KO3Cl, (010) film, about 8 Å thick; DFT (LDA); computed direct band gap: 4.946 eV
ordered K0.5Na0.5F (R-3m, rhombohedral), (11-20) surface, film 3.5 angstroms in thickness; HSE06@PBE; computed direct band gap: 6.954 eV
hafnon (hafnium silicate), (110) surface, film 11.6 angstroms in thickness; HSE06@PBE; computed direct band gap: 6.390 eV
Ga2TeSe (R3m); DFT (LDA); computed direct band gap: 0.461 eV [measured: GaTe0.5Se0.5 (alloy, monoclinic, C2/m): band gap 1.8 eV (nanostructure, photoluminescence)]
Te2GeO6 (P21/c), (010) surface, 13.8 Å film; HSE06@PBE; computed direct band gap: 4.022 eV
orthorhombic calcium chloride (Pnnm, orthorhombic); r2SCAN+D3(BJ); computed direct band gap: 6.065 eV [measured: band gap 10.5 eV (single crystal, XPS and quantum yield)]
cadmium chloride (R-3m, rhombohedral), free-standing 2D crystal, layer number N = 1; PBEsol+D3; computed direct band gap: 4.212 eV [measured: bulk CdCl2 (R-3m): band gap 6.4 eV (single crystal, near-normal-incidence reflectance)]
ordered Sn0.5Ge0.5N (Ima2, orthorhombic), (010) surface, film 7.7 angstroms in thickness; DFT (r2SCAN); computed direct band gap: 2.075 eV